| Compound | Symmetry | Case | Theory | Remark | Volume [Å³/atom] | observed |
|---|---|---|---|---|---|---|
| monoclinic intermetallic Cu2InBi2 | P2_1/m | - | PET-OMat-S (machine-learned potential) | - | 23 | - |
| tetragonal intermetallic Sn8Pb | I4/mmm | - | SevenNet-l3i5 (machine-learned potential) | - | 28 | - |
| Ni12AlSi3 | P4/mmm | - | mBEEF | - | 10 | - |
| tetragonal intermetallic Ni2CoAl4 | P4/mmm | - | DFT (PBEsol) | - | 13 | - |
| monoclinic calcium molybdenum oxide (Ca3MoO6) | C2/m | - | hybrid DFT (HSE06) | - | 13 | - |
| BaRh3Cu2 | P6/mmm | - | HSEsol | - | 17 | - |
| cubic barium iridium platinum selenide (Ba2IrPtSe6) | Fm-3m | - | PET-MAD-S 1.6 (machine-learned potential) | - | 26 | - |
| trigonal Mg3Cd3S4Se2 | P3m1 | +3% biaxial strain parallel to (0001) | GAM | - | 27 | - |
| rhombohedral barium strontium oxide (BaSr3O3) | R3m | - | SevenNet-l3i5 (machine-learned potential) | - | 28 | - |
| trigonal barium niobium tin oxide (Ba3Nb2SnO9) | P-3m1 | -2% biaxial strain parallel to (10-10) | SevenNet-0 (machine-learned potential) | - | 14 | - |
| trigonal sodium indium lanthanum phosphide (NaIn2LaP2) | P-3m1 | - | PET-OMAD-S (machine-learned potential) | - | 22 | - |
| rhombohedral CaLaPTe | R3m | - | DFT (r2SCAN) | - | 30 | - |
| Rb4Mg2SnSi | Amm2 | - | hybrid DFT (HSE06) | - | 41 | - |
| monoclinic C4H8N2S2 | C2/c | P = 6 GPa | r²SCAN+D3(BJ) | - | 8 | C4H8N2S2 (C2/c) at ambient pressure: volume 9.57 Å³/atom (273 K, diffraction) |
| K3BBi2 | C2/c | - | hybrid DFT (HSE06) | - | 39 | - |
| trigonal CaTiSeO6 | P-31m | - | SevenNet-0 (machine-learned potential) | - | 13 | - |
| monoclinic RbKMoCl4Br2 | C2 | ε_[001] = +1.2%, uniaxial | DFT (r2SCAN) | - | 30 | - |
| thiourea (CH4N2S) | Pnma | - | PET-MAD-S 1.6+D3(BJ) (machine-learned potential) | - | 10 | volume 11.27 Å³/atom (diffraction) |
| orthorhombic intermetallic TiRuAl | Amm2 | - | DFT (PBEsol) | - | 15 | - |
| FeRu2Rh | I-4m2 | - | SevenNet-l3i5 (machine-learned potential) | not the ground state | 13 | - |
| zircon-type ScPO4 | I4_1/amd | ε_[100] = +1.6%, uniaxial | MACE-MPA-0 (machine-learned potential) | - | 11 | unstrained ScPO4 (I41/amd): volume 10.50 Å³/atom (diffraction) |
| cubic hafnium zirconium iridium boride (HfZrIr6B) | F-43m | +1.5% biaxial strain parallel to (001) | DFT (r2SCAN) | - | 15 | - |
| tetragonal scandium silver germanide (ScAgGe2) | P4/nmm | - | PET-MAD-S 1.6 (machine-learned potential) | - | 18 | - |
| monoclinic C22H14N2 | P2_1/c | - | r²SCAN+rVV10 | - | 9 | volume 9.59 Å³/atom (293 K, diffraction) |